DFT results

r2SCAN meta-GGA predicts that substitutional tin on the phosphorus site in orthorhombic Be<sub>2</sub>PN<sub>3</sub> [Cmc2<sub>1</sub>] (1 of 6 replaced) has a cell length a of 8.525 Å, a lattice parameter b of 4.937 Å, a c of 4.652 Å, a mean distance between the dopant and its 4 nearest neighbours of 1.980 Å and a ΔV<sub>atom</sub>/V<sub>atom</sub> of 4.445 %.

GGA-PBEsol gives Cd2V2O7 [C2/m] a cell length a of 6.986 Å, a lattice parameter b of 9.056 Å, a c of 5.014 Å, a crystallographic density D<sub>x</sub> of 4.715 g/cm^3, an average nearest-neighbor distance ⟨d<sub>NN</sub>⟩ of 1.806 Å and a conventional unit cell angle β of 103.0 deg. In the lab, it shows a = 7.088, b = 9.091, c = 4.963 Å (on the paper's own axes).